Computed values

According to r²SCAN shifted to the HSE06 gap + spin-orbit coupling, AgBiSnTe3 [P21/m] has a refractive index at long wavelengths of 5.43, an electronic permittivity of 29.5, a refractive index at 589 nm of 4.08, a birefringence at long wavelengths of 1.401, a birefringence at 589 nm of 1.683 and an onset of direct absorption at 1 per μm of 0.86 eV.
According to r²SCAN+rVV10, Ca2AsP [P-6m2] has an electrons per atom (filled shells, As 4s) of 1.8, a band centre from the valence band top (filled shells, As 4s) of -10.48 eV, an electrons per atom (filled shells, As 4p) of 4.5, a band centre from the valence band top (filled shells, As 4p) of -2.36 eV, an electrons per atom (filled shells, P 3p) of 4.5 and a band centre from the valence band top (filled shells, P 3p) of -2.64 eV.
At the r²SCAN + spin-orbit coupling level, monoclinic Ca2CeHfAs4 (calcium cerium hafnium arsenide) [P2/m] shows a valence split off energy of 0.11 eV, a valence spin splitting of 0.00 meV, a valence spin splitting coefficient α of 0.00 eV Å, a conduction spin splitting of 0.00 meV and a conduction spin splitting coefficient α of 0.00 eV Å.
According to r2SCAN, Y2Pd15Ag2 [R-3m] has a mean Bader charge (Y) of 1.91 e, a mean Bader charge (Pd) of -0.27 e and a mean Bader charge (Ag) of 0.11 e.
At the r2SCAN level, tetragonal CrMn2InN (chromium manganese indium nitride) [P4/mmm] shows a resistivity times mean free path along worst axis of 28.9 ×10⁻¹⁶ Ω m².
According to r2SCAN, monoclinic MgHg(SO4)2 [C2/m] has a hole mass (at 4° from [101]) of 1.6 m_e, a hole mass (along b) of 2.1 m_e and a hole mass (at 4° from [10−1]) of 4.0 m_e.
At the r2SCAN level, NaPdUSe3 [Cmcm] shows a distance to the next valence band of its spin of 0.00 eV.
At the r2SCAN level, monoclinic intermetallic BaCa3Au2 [C2/m] shows an electrons per atom (filled shells, Ba 5p) of 6.0, a band centre from the Fermi level (filled shells, Ba 5p) of -14.27 eV, an electrons per atom (filled shells, Au 5d) of 9.8 and a band centre from the Fermi level (filled shells, Au 5d) of -4.80 eV.
According to r2SCAN, Sr2PdAu3Ga4 [P-4m2] (remark: metallic, and in good metals electrons carry most of the heat) has a bulk over shear modulus of 3.44, a longitudinal sound speed of 3.47 km/s, a transverse sound speed of 1.59 km/s, a mean sound speed of 1.79 km/s, a Debye temperature of 193 K and a minimum lattice thermal conductivity of 0.49 W/(m K).
At the r2SCAN level, bcc Pt (remark: elastically unstable) shows a density of 20.9 g/cm³. When Pt (native platinum, Fm-3m) is measured, the density is 21.45 g/cm³.
At the r2SCAN level, Sc2Ni3CuSi4 [P-4m2] shows a formation energy of -0.7 eV/atom.
At the r2SCAN level, tetragonal intermetallic RhZn2Al [I4/mmm] shows a mean Bader charge (Rh) of -1.67 e, a mean Bader charge (Zn) of -0.01 e and a mean Bader charge (Al) of 1.69 e.
At the r2SCAN level, orthorhombic intermetallic MgZn2Ga5 [Immm] shows a mean Bader basin volume (Mg) of 9.5 Å³, a mean Bader basin volume (Zn) of 19.1 Å³ and a mean Bader basin volume (Ga) of 19.0 Å³.
According to r2SCAN, monoclinic K2Na2Sm4Nb2O13 [C2/c] has a volume of 15 Å³/atom. Measurements on it find a volume of 14.97 Å³/atom (294 K, diffraction).
According to r2SCAN, hexagonal La5Sn3Br (lanthanum tin bromide) [P63/mcm] has a states at the Fermi level per eV per atom of its element (La 5d) of 0.60, a states at the Fermi level per eV per atom of its element (La 4f) of 0.052, a states at the Fermi level per eV per atom of its element (Sn 5s) of 0.003, a states at the Fermi level per eV per atom of its element (Sn 5p) of 0.10 and a states at the Fermi level per eV per atom of its element (Br 4p) of 0.015.
According to r2SCAN, tetragonal intermetallic CrMnPd14 [P4/mmm] has a states at the Fermi level of 1.17 per eV per atom.